Calculated properties

PBE+D3(BJ) gives a sheet of 6H-PbI2 (P3m1) (1 layer) an electron affinity of 3.74 eV.
SevenNet-l3i5 (machine-learned potential) gives a two-dimensional (2D) nanosheet of Ti$_{2}$SnS$_{3}$Se$_{3}$ an energy of formation of -0.91 eV per atom.
DFT-PBE gives ordered Mg$_{0.2}$Zn$_{0.8}$S(11$\bar{2}$0) surface (R3m) (film thickness 5.8 Å) an electron affinity of 3.45 eV.
PBE+D3(BJ) gives a sheet of BiSbSe2Te (R3m) (3 layers) a mean distance to the nearest neighbour of 2.904 Å, a height between the outermost atoms of 26.49 Å and a mean spacing of the layers of 9.635 Å.
PET-MAD-S 1.6 (machine-learned potential) gives the (11-20) surface of GaAlP2 (R3m) (3.9 Å film) a surface energy of 0.76 J/m².
PBE+D3 gives Ge2CO2 (I-4m2) a shear modulus (Hill average) of 49.17 GPa, a Young's modulus (Hill average) of 115.8 GPa, an elastic constant C11 of 312.1 GPa, an elastic constant C12 of -2.74 GPa and an elastic constant C13 of 25.69 GPa.
r2SCANh gives InAl$_{2}$As$_{2}$P (P3m1) a theoretical widest gap near the Fermi level of 2.387 eV and a theoretical gap between filled and empty levels of 2.387 eV.
In the lab, MoS2 (P63/mmc) shows a formation enthalpy of -276 kJ/mol. MACE-MPA-0+D3(BJ) (machine-learned potential) predicts that rhombohedral MoS$_{2}$ has an energy of formation of -0.99 eV per atom.
DFT-r2SCAN gives the (111) surface of C (Fd-3m) (4.1 Å film, hydrogen-capped) a surface energy relative to the bulk and H2 molecules of -0.939 J/m².
DFT-PBEsol predicts that InAu$_{2}$Bi(11$\bar{2}$0) surface (P$\bar{6}$m2) (film thickness 4.4 Å) has a mean distance to the nearest neighbour of 2.777 Å, a distance between the film's outermost nuclei of 3.014 Å and a shortest distance between two atoms of 2.757 Å.
Measurements on Rb2PtI6 (Fm-3m) find a band gap of 1.33 eV (powder). GLLB-SC gives Rb2PtI6 (Fm-3m) a theoretical smallest direct gap of 0.936 eV.
DFT-PBEsol predicts that ordered Zr$_{0.5}$Ti$_{0.5}$O$_{2}$(010) surface (P2$_{1}$/m) (film thickness 3.8 Å) has an ionization potential of 7.60 eV.
PET-MAD-S 1.6 (machine-learned potential) predicts that Au$_{6}$Cu (R$\bar{3}$m) has an elastic constant C44 of 21.39 GPa.
DFT-r2SCAN gives In$_{2}$AlAsSb$_{2}$ (P3m1) (remark: doubtful) a density of states within about 0.4 eV of the Fermi level of 0.037 states/eV per atom.
r2SCAN+D3(BJ) gives a two-dimensional (2D) nanosheet of H$_{4}$CdZnO$_{4}$ (P2/m) (2 monolayers) a theoretical smallest direct gap of 2.762 eV.
DFT-PBEsol gives Fe at a substitutional site in alpha-W (site fraction 1/32) a lattice constant a of 3.146 Å, a mean distance from the doped site to its 8 nearest neighbours of 2.708 Å and a change in volume per atom of -0.717 %.